DFT-PBE predicts that PtPd₂ (I4/mmm) (under uniaxial strain of +2% in the [100] direction, other dimensions fixed) has a density of states within about 0.2 eV of the Fermi level of 2.129 states/eV per atom, an energy relative to the unstrained cell of 5.128 meV/atom and a uniaxial stress, positive in tension of 5.014 GPa.

DFT-PBEsol gives In2AuSn (P3m1) a density of states within about 0.2 eV of the Fermi level of 0.486 states/eV per atom.

DFT-PBEsol predicts that TiVSiGe (Pm) (+0.8% biaxial strain in the (010) plane) has a density of states within about 0.2 eV of the Fermi level of 0.644 states/eV per atom, a mean Fermi velocity of 3.406 10⁵ m/s, an energy relative to the unstrained cell of 0.843 meV/atom and a mean in-plane stress, positive in tension of 1.227 GPa.

RPBE gives zinc-blende GaBi (F-43m) (-3% biaxial strain in the (110) plane) a density of states within about 0.2 eV of the Fermi level of 0.110 states/eV per atom, an energy relative to the unstrained cell of 12.54 meV/atom and a mean in-plane stress, positive in tension of -2.052 GPa.

DFT-PBE predicts that Sc₂Ni₂N₃Cl₃ (P6̄m2) (remark: doubtful) has a density of states within about 0.2 eV of the Fermi level of 0.325 states/eV per atom and a spin polarisation near the Fermi level of 0.56 %.

DFT-PBEsol gives VTaCSi (R3m) (at 10 GPa) a density of states within about 0.2 eV of the Fermi level of 0.888 states/eV per atom and a mean Fermi velocity of 3.484 10⁵ m/s.

DFT-PBEsol gives KYCo₂O₆ (P4/mmm) a density of states within about 0.2 eV of the Fermi level of 0.664 states/eV per atom, a spin polarisation near the Fermi level of -42.61 % and a largest spin moment on one atom of 1.343 μB.

DFT (r2SCAN) predicts that face-centered cubic Ag has a density of states within about 0.2 eV of the Fermi level of 0.258 states/eV per atom, a mean Fermi velocity of 14.68 10⁵ m/s, a shear modulus (Hill average) of 29.83 GPa, a Young's modulus (Hill average) of 81.72 GPa, an elastic constant C11 of 125.7 GPa and an elastic constant C12 of 94.10 GPa. When it is measured, the shear modulus is 30 GPa (polycrystal, annealed, commercial purity), the Young's modulus is 75 GPa (fcc), the C11 is 119 GPa (single crystal) and the C12 is 93.4 GPa (fcc, 298 K).

optB86b-vdW predicts that TaNbC₂ (P4/mmm) has a density of states within about 0.2 eV of the Fermi level of 0.343 states/eV per atom, a mean Fermi velocity of 8.476 10⁵ m/s, a shear modulus (Hill average) of 213.8 GPa, a Young's modulus (Hill average) of 524.9 GPa, an elastic constant C11 of 593.5 GPa and an elastic constant C12 of 236.0 GPa.

DFT-PBE gives In3O4Br (P4/mmm) (on the lattice of In3O4Cl) (remark: doubtful) a density of states within about 0.2 eV of the Fermi level of 0.043 states/eV per atom.

DFT (r2SCAN) gives hcp Co (under 6 GPa) a density of states within about 0.2 eV of the Fermi level of 0.759 states/eV per atom, a mean Fermi velocity of 3.678 10⁵ m/s, a spin polarisation near the Fermi level of -68.34 % and a largest spin moment on one atom of 1.754 μB. Experiment gives Co (P63/mmc) at ambient pressure an ordered moment of 1.71 μB (powder, for Co).

vdW-DF2 gives rock-salt ZrN (+1.5% biaxial strain parallel to (001)) a density of states within about 0.2 eV of the Fermi level of 0.382 states/eV per atom, a mean Fermi velocity of 9.081 10⁵ m/s, an energy relative to the unstrained cell of 8.046 meV/atom and a mean in-plane stress, positive in tension of 6.731 GPa.